DFT results

| Compound | Space group | System | Method | Remark | Result | expt. |
|---|---|---|---|---|---|---|
| AgCu6In | P-6m2, no. 187 | - | r2SCAN | - | cell parameter a 5.360 Å; cell parameter along the c axis 4.302 Å; mass density 9.370 g/cm³; mean nearest-neighbor separation 2.579 Å | - |
| LaYMn2Co2P4 | C222, no. 21 | - | PBEsol | - | cell parameter a 5.391 Å; unit-cell edge length b 9.908 Å; cell parameter along the c axis 5.397 Å; mass density 6.676 g/cm³; mean nearest-neighbor separation 2.365 Å | - |
| YSc4InN6 | P-3m1, no. 164 | - | r2SCAN | - | cell parameter a 3.262 Å; cell parameter along the c axis 15.88 Å; mass density 5.307 g/cm³; mean nearest-neighbor separation 2.286 Å | - |
| ordered Ba0.5Sr0.5Te | R3m, no. 160 | - | r2SCAN | - | cell parameter a 4.764 Å; cell parameter along the c axis 24.94 Å; mass density 4.878 g/cm³; mean nearest-neighbor separation 3.402 Å | - |
| Mg3SSe2 | Immm, no. 71 | - | r2SCAN | - | cell parameter a 3.797 Å; unit-cell edge length b 5.380 Å; cell parameter along the c axis 11.41 Å; mass density 3.747 g/cm³; mean nearest-neighbor separation 2.655 Å; shortest Se–X distance (X in the first shell) 2.692 Å | - |
| KGaSnS4 | I-4, no. 82 | - | r2SCAN | - | cell parameter a 6.774 Å; cell parameter along the c axis 8.679 Å; mass density 2.967 g/cm³; mean nearest-neighbor separation 2.426 Å; shortest K–X distance (X in the first shell) 3.108 Å; largest K–ligand distance in the first coordination shell 3.108 Å | KGaSnS4 (cubic, Pa-3): density = 3.19 g/cm³ (single crystal, calculated from X-ray cell) |
| Al3GaC2O2 | Fmm2 | - | r2SCAN | - | cell parameter a 6.555 Å; unit-cell edge length b 6.626 Å; cell parameter along the c axis 8.410 Å; mass density 3.758 g/cm³; mean nearest-neighbor separation 1.914 Å; shortest Ga–X distance (X in the first shell) 1.905 Å | - |
| W2S3Te | P1 | - | r²SCAN+D3(BJ) | - | cell parameter a 3.258 Å; unit-cell edge length b 5.607 Å; cell parameter along the c axis 6.810 Å; mass density 8.201 g/cm³; mean nearest-neighbor separation 2.454 Å; S–neighbour distance averaged over the 3 closest atoms 2.411 Å | - |
| NiWO4 | P2/c | +1.5% biaxial strain in the (010) plane | HSE06 | not the ground state | cell parameter a 4.684 Å; unit-cell edge length b 5.599 Å; cell parameter along the c axis 4.976 Å; mass density 7.801 g/cm³; mean nearest-neighbor separation 1.876 Å; shortest Ni–X distance (X in the first shell) 2.075 Å | NiWO4 (P2/c): a = 4.6, b = 5.666, c = 4.912 Å (powder X-ray diffraction, on the paper's own axes) |
| Sr2Mg3O5 | Immm, no. 71 | - | r2SCAN | - | cell parameter a 3.381 Å; unit-cell edge length b 4.110 Å; cell parameter along the c axis 18.57 Å; mass density 4.223 g/cm³; mean nearest-neighbor separation 2.138 Å; shortest Sr–X distance (X in the first shell) 2.624 Å | - |
| CaAu2In | I4/mmm, no. 139 | - | r2SCAN | - | cell parameter a 4.940 Å; cell parameter along the c axis 6.975 Å; mass density 10.71 g/cm³; mean nearest-neighbor separation 3.024 Å; Au–neighbour distance averaged over the 8 closest atoms 3.024 Å | - |
| ZrS3 | P21/m, no. 11 | +3% uniaxial strain along [010] | r²SCAN+D3(BJ) | - | cell parameter a 5.107 Å; unit-cell edge length b 3.743 Å; cell parameter along the c axis 8.905 Å; mass density 3.686 g/cm³; mean nearest-neighbor separation 2.345 Å; shortest Zr–X distance (X in the first shell) 2.626 Å | ZrS3 (P21/m): a = 5.111, b = 3.618, c = 8.973 Å (powder XRD at room temperature, on the paper's own axes); unstrained ZrS3 (P21/m): density = 3.82 g/cm³ |
| Rb2AuCuSe2 | C2/m | -1% uniaxial strain along [001] | r2SCAN | - | cell parameter a 15.33 Å; unit-cell edge length b 5.138 Å; cell parameter along the c axis 5.209 Å; mass density 4.772 g/cm³; mean nearest-neighbor separation 2.708 Å; shortest Rb–X distance (X in the first shell) 3.471 Å | - |
| SiC | P-6m2 | - | r²SCAN+rVV10 | - | cell parameter a 3.079 Å; cell parameter along the c axis 6.827 Å; mass density 2.376 g/cm³; mean nearest-neighbor separation 1.778 Å; shortest C–X distance (X in the first shell) 1.778 Å; largest C–ligand distance in the first coordination shell 1.778 Å | SiC (4-layer polytype, P63mc): density = 3.2 g/cm³ (ceramic, sintered, mixed 4H/6H, powder with 1.69 wt% O) |
| Rb2NaInI4 | P2/m, no. 10 | - | HSE06 | - | cell parameter a 8.716 Å; unit-cell edge length b 5.023 Å; cell parameter along the c axis 8.753 Å; mass density 3.747 g/cm³; mean nearest-neighbor separation 3.472 Å; angle between the a and c axes of the conventional cell 109.2 deg | - |
| RuPtO4 | Cmmm, no. 65 | at 6 GPa | r2SCAN | - | cell parameter a 6.327 Å; unit-cell edge length b 6.336 Å; cell parameter along the c axis 3.122 Å; mass density 9.559 g/cm³; mean nearest-neighbor separation 1.948 Å; shortest Ru–X distance (X in the first shell) 1.927 Å | - |
| MgHg4S4Se | R3m, no. 160 | - | r2SCAN | - | cell parameter a 4.203 Å; cell parameter along the c axis 51.08 Å; mass density 6.590 g/cm³; mean nearest-neighbor separation 2.544 Å; shortest Mg–X distance (X in the first shell) 2.450 Å; largest Mg–ligand distance in the first coordination shell 2.558 Å | - |
| Li2HgCl4 | I-42m, no. 121 | at 0.5 GPa | r2SCAN | - | cell parameter a 5.464 Å; cell parameter along the c axis 11.23 Å; mass density 3.530 g/cm³; mean nearest-neighbor separation 2.374 Å; mean distance between the chlorine site and the 3 closest atoms 2.406 Å | - |
| LiSrZnF6 | P312, no. 149 | - | r2SCAN | - | cell parameter a 5.133 Å; cell parameter along the c axis 5.235 Å; mass density 3.808 g/cm³; mean nearest-neighbor separation 1.999 Å | - |
| Hf3S2Se3Te | P3m1, no. 156 | -1.6% biaxial strain in the (0001) plane | r²SCAN+D3(BJ) | - | cell parameter a 3.680 Å; cell parameter along the c axis 18.79 Å; mass density 7.267 g/cm³; mean nearest-neighbor separation 2.622 Å; shortest S–X distance (X in the first shell) 2.538 Å; largest S–ligand distance in the first coordination shell 2.542 Å | - |
| Fe | Fm-3m, no. 225 | - | r2SCAN | doubtful | cell parameter a 3.412 Å; mass density 9.337 g/cm³; mean nearest-neighbor separation 2.413 Å; shortest Fe–X distance (X in the first shell) 2.413 Å; largest Fe–ligand distance in the first coordination shell 2.413 Å | a = 3.59 Å (γ, fcc); Fe (bcc, Im-3m): density = 7.85 g/cm³ (298 K) |
| TaMo3Au2 | Amm2 | - | r2SCAN | - | cell parameter a 3.342 Å; unit-cell edge length b 4.325 Å; cell parameter along the c axis 13.66 Å; mass density 14.51 g/cm³; mean nearest-neighbor separation 2.733 Å | - |
| ordered AlAs0.25Sb0.75 | Amm2, no. 38 | at 2 GPa | r2SCAN | - | cell parameter a 4.240 Å; unit-cell edge length b 8.484 Å; cell parameter along the c axis 11.98 Å; mass density 4.222 g/cm³; mean nearest-neighbor separation 2.550 Å; shortest Al–X distance (X in the first shell) 2.485 Å | - |
| MgIrRhAl | F-43m, no. 216 | - | r2SCAN | - | cell parameter a 6.050 Å; mass density 10.39 g/cm³; mean nearest-neighbor separation 2.620 Å | - |
| Sr2SnO4 | Cmce, no. 64 | - | r2SCAN | - | cell parameter a 5.717 Å; unit-cell edge length b 12.53 Å; cell parameter along the c axis 5.808 Å; mass density 5.713 g/cm³; mean nearest-neighbor separation 2.155 Å | - |
| SrCa3Te2S2 | Cmmm, no. 65 | - | r2SCAN | - | cell parameter a 8.666 Å; unit-cell edge length b 12.44 Å; cell parameter along the c axis 4.333 Å; mass density 3.749 g/cm³; mean nearest-neighbor separation 3.048 Å; shortest Sr–X distance (X in the first shell) 3.110 Å | - |
| Co5Al4Ge | P4/mmm, no. 123 | +1% uniaxial strain along [001] | r2SCAN | - | cell parameter a 2.840 Å; cell parameter along the c axis 14.24 Å; mass density 6.869 g/cm³; mean nearest-neighbor separation 2.450 Å; shortest Co–X distance (X in the first shell) 2.438 Å; largest Co–ligand distance in the first coordination shell 2.905 Å | - |
| BaHfAs2 | R-3m | - | r2SCAN | - | cell parameter a 4.076 Å; cell parameter along the c axis 22.13 Å; mass density 7.285 g/cm³; mean nearest-neighbor separation 2.885 Å | - |
| KLiBe2As2 | P-3m1 | - | r2SCAN | - | cell parameter a 3.823 Å; cell parameter along the c axis 8.930 Å; mass density 3.143 g/cm³; mean nearest-neighbor separation 2.512 Å | - |
| Fr2PdH6 | Fm-3m, no. 225 | at 4 GPa | r2SCAN | - | cell parameter a 8.589 Å; mass density 5.855 g/cm³; mean nearest-neighbor separation 1.946 Å; shortest H–X distance (X in the first shell) 1.622 Å; largest H–ligand distance in the first coordination shell 1.622 Å; volumetric strain -17.95 % | - |
| AgSO4 | P-1, no. 2 | - | r2SCAN | - | cell parameter a 4.710 Å; unit-cell edge length b 4.761 Å; cell parameter along the c axis 8.219 Å; mass density 4.113 g/cm³; mean nearest-neighbor separation 1.592 Å; shortest S–X distance (X in the first shell) 1.473 Å | - |
| RuB | P-6m2, no. 187 | - | r2SCAN | - | cell parameter a 2.857 Å; cell parameter along the c axis 2.845 Å; mass density 9.242 g/cm³; mean nearest-neighbor separation 2.178 Å | a = 2.852, c = 2.855 Å (WC type) |